DFT results

MgCoCl3I in P1; PET-OMat-S (machine-learned potential); lowest zone-centre optic mode frequency (negative when imaginary): 35.53 1/cm
Ba4Ga6O12S in I-43m; mBJ; optical transition energy (median): 11.27 eV
TaAg6Al5 in Cmmm; MACE-MPA-0 (machine-learned potential) (remark: without LO-TO splitting); highest optical phonon frequency at Γ: 322 1/cm
Pb2SeTe in Pmn21; HSEsol; calculated minimum direct band gap: 0.820 eV; vs observed: PbSe0.5Te0.5 (alloy, Fm-3m): band gap 0.3 eV (300 K, optical gap)
Li3NbS3Se in R3m; HSE06; conduction-band effective mass: 1.72 m₀
C4H6Cl10Ge4 in P-1, on the lattice of C4H6Cl10Si4; GW (G₀W₀@PBE); calculated energy gap: 6.47 eV
CoPdNi3 in Imm2, -1.2% uniaxial strain along [001]; r2SCAN; calculated energy gap: 0.00 eV
Mg2Zr2Mn in I4/mmm, -1% uniaxial strain along [110]; CHGNet 0.3.0 (machine-learned potential); volume per atom: 20.4 Å3/atom
Ag2PbSiO4 in I-4; HSE06 (remark: doubtful: it includes the strain energy of another functional's geometry); E_form: -1.33 eV/atom
Sc2S2Se in R-3m; r2SCAN+D3(BJ); conduction-band effective mass: 0.82 m₀
MnCo5Ga2 in I4/mmm; r2SCAN; near-Fermi-level density of states (DOS, window half-width ≈ 0.2 eV): 0.324 states/eV per atom; spin polarization around the Fermi energy: 21.43 %; maximum local spin moment: 3.310 μ_B
C26H16Se2 in P21/c; vdW-DF2 (remark: doubtful: it includes the strain energy of another functional's geometry); E_form: 0.00 eV/atom
Nb6MoRu in Cmmm; PBEsol; near-Fermi-level density of states (DOS, window half-width ≈ 0.4 eV): 0.733 states/eV per atom; E − E(I4/mmm ordering): 0.246 meV per atom
HoTeH in P-6m2; PET-OMat-S (machine-learned potential) (remark: not the ground state); bulk modulus K: 70 GPa
NiCuPTe2 in Cmc21; PBEsol; volume per atom: 19.5 Å3/atom
Hg7Al in Fm-3m; r2SCAN+SOC; volume per atom: 23.2 Å3/atom
Ga2SeS in R3m, +2% biaxial strain in the (0001) plane; r2SCAN+D3(BJ) (remark: doubtful); c-axis lattice parameter: 23.38 Å; lattice strain perpendicular to the (0001) planes: -1.068 %
Al2TeS4 in C2/m, +3% shear strain between [010] and [100]; r2SCAN+D3(BJ); conduction-band effective mass: 0.43 m₀
Ni2RuTaO6 in R3; PBEsol+DMFT; largest long-lived d-shell local moment in the paramagnetic state: 1.874 μ_B; maximum equal-time d-shell moment: 1.914 μ_B
Au4Zn2Al in I4/mmm, +1.6% biaxial strain in the (001) plane; PBEsol; near-Fermi-level density of states (DOS, window half-width ≈ 0.2 eV): 0.293 states/eV per atom; mean in-plane stress σ∥ (positive = tensile): 0.683 GPa
Y4AuAl3 in Pmm2; LDA; near-Fermi-level density of states (DOS, window half-width ≈ 0.2 eV): 0.937 states/eV per atom
MgNi5Sn in P4/mmm; BLYP; calculated energy gap: 0.00 eV
Ta6W5Al in Immm; MACE-MPA-0 (machine-learned potential); volume per atom: 16.9 Å3/atom
MgB2Te4 in I4/m; r2SCAN; elastic modulus C44: 10.14 GPa; Hill-averaged Poisson ratio: 0.240; polycrystalline longitudinal elastic wave velocity vl: 3.168 km s⁻¹; polycrystalline shear wave velocity: 1.852 km s⁻¹; Debye temperature derived from elastic moduli: 204.6 K